AlGaZn (F-43m) was studied in SevenNet-0 (machine-learned potential), where its formation energy equals 0.02 eV per atom.
Within MACE-MPA-0 (machine-learned potential), HfZnO3 (R3c) (remark: doubtful) is found to have a lowest optical phonon at the zone centre (negative if imaginary) of 42.55 cm⁻¹.
Ru2CaSrGe2 (P4mm) was studied in optB88-vdW, where its density of states within about 0.4 eV of the Fermi level equals 0.446 states/eV per atom.
Within PBEsol, La6Al2O (Fm-3m) (+1.5% uniaxial strain along [110]) is found to have a density of states within about 0.2 eV of the Fermi level of 1.056 states/eV per atom, an energy relative to the unstrained cell of 1.211 meV/atom and a uniaxial stress, positive in tension of 0.941 GPa.
InSbSe4 (C2/m) was studied in optB88-vdW, where its density of states within about 0.2 eV of the Fermi level equals 0.492 states/eV per atom, its shear modulus (Hill average) equals 13.21 GPa, its Young's modulus (Hill average) equals 35.93 GPa, its Poisson's ratio (Hill average) equals 0.359, its longitudinal speed of sound in a polycrystal equals 3.216 km/s and its transverse speed of sound in a polycrystal equals 1.507 km/s.
IrGe (R-3m) was studied in TM (remark: doubtful: it includes the strain energy of another functional's geometry), where its formation energy equals -0.06 eV per atom. When IrGe (Pnma) is measured, the formation enthalpy is -66.2 kJ/mol (by direct synthesis calorimetry).
Ta2O5 (Pmmn) was studied in HSE06+D3(BJ), where its calculated smallest direct gap equals 4.402 eV. Experiment gives Ta2O5 (Amm2) a band gap of 4.0 eV (powder, diffuse reflectance).
SrAg4As2 (R-3m) was studied in MACE-MPA-0 (machine-learned potential), where its volume equals 21.5 Å³ per atom.
Within r2SCAN, Zn4YSr (Immm) is found to have a volume of 22.1 Å³ per atom.
Ta2TiN (P4/nmm) was studied in HSE06, where its formation energy equals -0.85 eV per atom.
Ga4Au2YCa (Amm2) was studied in PET-OMat-S (machine-learned potential), where its lowest optical phonon at the zone centre (negative if imaginary) equals 62.57 cm⁻¹.
CdPb4Te5 (I4/m) was studied in PBEsol, where its elastic constant C44 equals 13.26 GPa, its Poisson's ratio (Hill average) equals 0.288, its longitudinal speed of sound in a polycrystal equals 3.051 km/s, its transverse speed of sound in a polycrystal equals 1.665 km/s and its elastic Debye temperature equals 173.9 K.
Within r²SCAN+D3(BJ), CaZn4SeTe4 (Imm2) (remark: without LO-TO splitting) is found to have a highest zone-center phonon of 259 cm⁻¹.
Within r2SCAN, PtSrGe3 (I4mm) (ε_[001] = +3.6%, uniaxial) is found to have a lowest optical phonon at the zone centre (negative if imaginary) of 91.06 cm⁻¹.
Sn2Cd2P3Sb (C2) was studied in LDA, where its formation energy equals -0.03 eV per atom.
Within r²SCAN+D3(BJ), MoW2S6 (Cm) ((001)-plane biaxial strain: +2.4%) is found to have a lowest optical phonon at the zone centre (negative if imaginary) of 112.3 cm⁻¹.